Computed values

orthorhombic zirconium titanium oxide (ZrTiO4) [Cmmm] was studied in LDA, where its mean atomic volume equals 11 Å³ per atom. tetragonal zircon BiO4V [I41/amd] was studied in LDA+U, where its mean atomic volume equals 14 Å³ per atom. Experimentally, BiO4V (I41/amd) has a volume of 14.63 Å³/atom (diffraction). tetragonal intermetallic LiPt6Cd [P4/mmm] was studied in PBEsol, where its mean atomic volume equals 15 Å³ per atom. Within PBE, ReRu [P-3m1] is found to have a mean atomic volume of 14 Å³ per atom. diamond cubic Si [Fd-3m] was studied in PBE, where its mean atomic volume equals 20 Å³ per atom. Experimentally, it has a volume of 20.02 Å³/atom (300 K, diffraction). Within PET-MAD-S 1.6 (machine-learned potential), orthorhombic AlAs3GaIn2Sb [Pmm2] is found to have a mean atomic volume of 27 Å³ per atom. hexagonal intermetallic ZnAg3 [P63/mmc] was studied in vdW-DF-C09, where its mean atomic volume equals 16 Å³ per atom. Within PBE+D3(BJ), HfPtTe4 [C2/m] is found to have a mean atomic volume of 27 Å³ per atom.